First-principles data

Q: What does r2SCAN+rVV10 give for NdSI (neodymium sulfoiodide) (P4/nmm, no. 129)?
A: The bulk modulus is 49 GPa.

Task: estimate the DFT (r2SCAN) result for Al2Ti6O (Fm-3m, no. 225).
Answer: bulk modulus 143 GPa

Q: What does DFT (r2SCAN) give for Zr2UC3 (P-3m1, no. 164)?
A: The bulk modulus is 200 GPa.

Task: estimate the DFT (r2SCAN) result for C14 Co2Mg.
Answer: bulk modulus 124 GPa

Q: What does DFT (r2SCAN) give for baddeleyite-type titania (P21/c, no. 14)?
A: The bulk modulus is 186 GPa.
When TiO2 (P21/c) is measured, the bulk modulus is 290 GPa (powder, high-pressure X-ray diffraction).

Q: What does DFT (r2SCAN) give for Ta2CuSe4 (Pmn21, no. 31)?
A: The bulk modulus is 80 GPa.

Task: estimate the r2SCAN+rVV10 result for CuMg2Sr2As3 (P63/mmc, no. 194).
Answer: bulk modulus 58 GPa

Q: What does r2SCAN+U give for NbScMn2O6 (R3, no. 146)?
A: The bulk modulus is 173 GPa.

Q: What does r2SCAN+rVV10 give for Mg5TeSe3S (R3m, no. 160)?
A: The bulk modulus is 66 GPa.

Q: What does DFT (r2SCAN) give for Gd5Si3O12N (P63/m, no. 176)?
A: The bulk modulus is 128 GPa.

Task: estimate the DFT (r2SCAN) result for ScTiN2 (Fd-3m).
Answer: bulk modulus 255 GPa

Task: estimate the DFT-PBEsol result for MoP2 (molybdenum diphosphide) (Pm, no. 6).
Answer: bulk modulus 102 GPa
In experiments on MoP2 (Cmc21), the bulk modulus is 238 GPa (equation-of-state fit to compression data).

Q: What does DFT (r2SCAN) give for CuIrNd2 (P21/m, no. 11)?
A: The bulk modulus is 80 GPa.

Task: estimate the r2SCAN+rVV10 result for Zr2Ba3S7 (Pnma, no. 62).
Answer: bulk modulus 51 GPa

Task: estimate the r2SCAN+U result for NiGe7V8O32 (Fmm2, no. 42).
Answer: bulk modulus 233 GPa

Task: estimate the r2SCAN+rVV10 result for AlZnAgTe3 (Cm, no. 8).
Answer: bulk modulus 50 GPa

Q: What does DFT (r2SCAN) give for CuBe2GaSe4 (I-42m)?
A: The bulk modulus is 75 GPa.

Task: estimate the DFT (r2SCAN) result for Pm8Al3N6 (P-3m1).
Answer: bulk modulus 113 GPa

Task: estimate the DFT (r2SCAN) result for Ga4Zr10Sc2C7Br (P63/mmc, no. 194).
Answer: bulk modulus 136 GPa

Q: What does DFT (r2SCAN) give for WTaB2 (C2/m, no. 12)?
A: The bulk modulus is 329 GPa.
Experimentally, Ta0.5W0.5B (alloy, Cmcm) has a bulk modulus of 337 GPa (radial X-ray diffraction in a diamond-anvil cell).

Task: estimate the DFT (r2SCAN) result for Al2B3O8H (Pnma, no. 62).
Answer: bulk modulus 42 GPa

Q: What does DFT (r2SCAN) give for K2Ag3Au7 (Imm2)?
A: The bulk modulus is 84 GPa.

Q: What does DFT (r2SCAN) give for Mg2ZnN2 (Ibca)?
A: The bulk modulus is 129 GPa.

Q: What does DFT (r2SCAN) give for RuIr8 (I4/mmm)?
A: The bulk modulus is 376 GPa.

Q: What does r2SCAN+rVV10 give for BP (boron monophosphide) (P42/mnm, no. 136)?
A: The bulk modulus is 157 GPa.
When BP (cubic zinc-blende, F-43m) is measured, the bulk modulus is 179 GPa (single crystal, 300 K, single-crystal synchrotron XRD in diamond anvil cell).

Q: What does r2SCAN+rVV10 give for Y4C7 (P21/c, no. 14)?
A: The bulk modulus is 124 GPa.

Task: estimate the DFT (r2SCAN) result for Ti2W7N10 (Pm).
Answer: bulk modulus 342 GPa

Q: What does r2SCAN+rVV10 give for Sn7Zn6Cu2MoAs16 (P-4, no. 81)?
A: The bulk modulus is 67 GPa.

Q: What does r2SCAN+U give for LiFeAl4O8 (F-43m)?
A: The bulk modulus is 191 GPa.

Task: estimate the DFT (r2SCAN) result for Al3Be2As3Te2 (R3m, no. 160).
Answer: bulk modulus 68 GPa

Task: estimate the r2SCAN+U result for V3AlCa8O16 (P-1, no. 2).
Answer: bulk modulus 145 GPa

Q: What does r2SCAN+rVV10 give for Bi3Zr2Ca3 (P63/mcm, no. 193)?
A: The bulk modulus is 54 GPa.